{"compound": "GaBPSb", "space_group": "Cm", "system": "neutral Sb vacancy (site 2 of 3), 24-atom cell", "method": "hybrid DFT (HSE06)", "DOS near EF (about ±0.4 eV) [states/eV per atom]": 0.140}
{"compound": "ZnLa2BaO5", "space_group": "I4/mcm", "method": "DFT (r2SCAN)", "a-axis lattice constant [Å]": 6.904, "lattice parameter c [Å]": 11.59, "experimental value": "a = 6.91, c = 11.598 Å (tetragonal, x-ray powder Rietveld refinement)"}
{"compound": "V4Pd", "space_group": "Fmmm", "system": "(010) surface, 8.5 Å film", "method": "vdW-DF", "remark": "doubtful: it includes the strain energy of another functional's geometry", "surface energy [J/m2]": 2.1}
{"compound": "Al2CO", "space_group": "I-42d", "method": "HSEsol", "calculated minimum direct band gap [eV]": 3.208, "mh* (harmonic average over directions) [m₀]": 1.205}
{"compound": "(1 0 0) NiFe2W surface", "space_group": "I-4m2", "system": "7.2-Å-thick slab", "method": "DFT (r2SCAN)", "magnetic moment [μB per atom]": 1.1}
{"compound": "(1 1 0) AlAu2Sc surface", "space_group": "Fm-3m", "system": "4.6-Å-thick slab", "method": "DFT (PBEsol)", "calculated E_gap [eV]": 0.0, "experimental value": "bulk AlAu2Sc (Fm-3m): band gap 0 eV (a metal, no gap)"}
{"compound": "(1 1 0) ZnCoRhTa surface", "space_group": "F-43m", "system": "4.2-Å-thick slab", "method": "PET-OMat-S (machine-learned potential)", "surface energy [J/m2]": 1.8}
{"compound": "BaSeS", "space_group": "Cmcm", "system": "sheet, 2L", "method": "HSE06+D3", "valence band maximum below the vacuum level [eV]": 5.1}
{"compound": "Mg2CdTeO6", "space_group": "R3", "system": "neutral Te vacancy, 40-atom cell", "method": "hybrid DFT (HSE06)", "remark": "doubtful", "calculated widest gap in the density of states around EF [eV]": 2.231}
{"compound": "OsLaRa2O6", "space_group": "Fm-3m", "system": "neutral oxygen vacancy defect, 30-atom host supercell, chemical potentials taken from the elemental phases", "method": "r2SCAN+D3(BJ)", "remark": "not the ground state; doubtful: it includes the strain energy of another functional's geometry", "E_form [eV]": 5.3}
{"compound": "ZnRhSr", "system": "(100) film, ~9 Å thick, indexed on the ordered crystal's axes, outermost Rh replaced by Ru", "method": "DFT (r2SCAN)", "remark": "doubtful", "vacuum work function [eV]": 2.2}
{"compound": "ZrPd3", "space_group": "Pm-3m", "method": "DFT (r2SCAN)", "a-axis lattice constant [Å]": 4.002}
{"compound": "(0 0 1) Mn3P surface", "space_group": "Cmcm", "system": "8.6-Å-thick slab", "method": "DFT (PBEsol)", "remark": "not the ground state; doubtful", "magnetic moment [μB per atom]": 0.9}
{"compound": "Zn3AuPd2", "space_group": "P4/mmm", "system": "neutral zinc-on-palladium antisite defect, 24-atom host supercell, chemical potentials taken from the elemental phases", "method": "DFT (r2SCAN)", "E_form [eV]": 1.2}
{"compound": "CuMgSi", "space_group": "P31m", "system": "neutral copper-on-silicon antisite defect (next to 6 Cu and 3 Mg), 27-atom host supercell, chemical potentials taken from the elemental phases", "method": "PET-OMat-S (machine-learned potential)", "E_form [eV]": 0.0}
{"compound": "Sn4InAlMn6Zr", "space_group": "P-6m2", "method": "BEEF-vdW", "DOS near EF (about ±0.4 eV) [states/eV per atom]": 0.815, "spin polarization near the Fermi level [%]": -24.87, "maximum atom-resolved spin moment [Bohr magnetons]": 2.668}
{"compound": "Ru2GeSn", "space_group": "P4/mmm", "system": "neutral germanium vacancy defect, 32-atom host supercell, chemical potentials taken from the elemental phases", "method": "hybrid DFT (HSE06)", "remark": "doubtful: it includes the strain energy of another functional's geometry", "E_form [eV]": 1.7}
{"compound": "Cs2Na2MgCd3Sb4", "space_group": "Cm", "method": "hybrid DFT (HSE06)", "remark": "doubtful: the cells may differ in a second way, such as a distortion that only some of them made, so their differences needn't come from the stated change", "calculated E_gap [eV]": 0.8}
{"compound": "D024 TiPt3", "space_group": "P63/mmc", "system": "Cd substituting for Ti (site 2 of 2), 1 in 8", "method": "hybrid DFT (HSE06)", "DOS near EF (about ±0.4 eV) [states/eV per atom]": 0.346}
{"compound": "HfGeO4", "space_group": "I41/amd", "system": "In substituting for Ge, 1 in 8", "method": "r2SCAN+D3(BJ)-ATM", "net magnetic moment of the simulation cell (spin only) [Bohr magnetons]": 1, "maximum atom-resolved spin moment [Bohr magnetons]": 0.129}
{"compound": "Al3InAs2P2", "space_group": "Pmm2", "method": "DFT (PBEsol)", "mean atomic volume [Å3/atom]": 23}
{"compound": "Zn2Mo3O8", "space_group": "P63mc", "system": "Au substituting for Mo, 1 in 6", "method": "hybrid DFT (HSE06)", "remark": "doubtful: this method may have relaxed the cell to another structure than the given one", "calculated widest gap in the density of states around EF [eV]": 0.385, "calculated energy separation between the highest filled and lowest empty states [eV]": 0.000, "experimental value": "undoped Zn2Mo3O8 (P63mc): band gap 1.55 eV (single crystal, photoelectrochemical photocurrent spectrum)"}
{"compound": "EuHBr", "space_group": "P4/nmm", "system": "S substituting for Br, 1 in 8", "method": "DFT (r2SCAN)", "energy of substitution [eV]": 0.2}
{"compound": "(1 1 0) CoB surface", "space_group": "Pnma", "system": "7.8-Å-thick slab", "method": "PET-OMat-S (machine-learned potential)", "surface energy [J/m2]": 2.6}